PBE run on trigonal InGaPSb (P3m1) finished: lattice constant a = 4.295 Å, lattice constant c = 21.21 Å
PBEsol run on anti-NiAs-type niobium mononitride, carbon substitutional on nitrogen, substitution level 1/18 finished: lattice constant a = 2.963 Å, lattice constant c = 5.494 Å, mean distance from the doped site to its 6 nearest neighbours = 2.186 Å, change in volume per atom = 0.218 %
PBEsol run on rutile ZnF2 (P42/mnm) finished: lattice constant a = 4.721 Å, lattice constant c = 3.139 Å, density = 4.908 g/cm³, mean distance to the nearest neighbour = 2.028 Å, mean distance from Zn to its 6 nearest neighbours = 2.039 Å [experiment: a = 4.704, c = 3.134 Å (rutile, diffraction), density 4.84 g/cm³ (tetragonal)]
PBE run on Co (Fm-3m), Cr substituting for Co, 1 in 27 (remark: doubtful) finished: lattice constant a = 3.524 Å, mean distance from the doped site to its 12 nearest neighbours = 2.499 Å, change in volume per atom = 0.222 %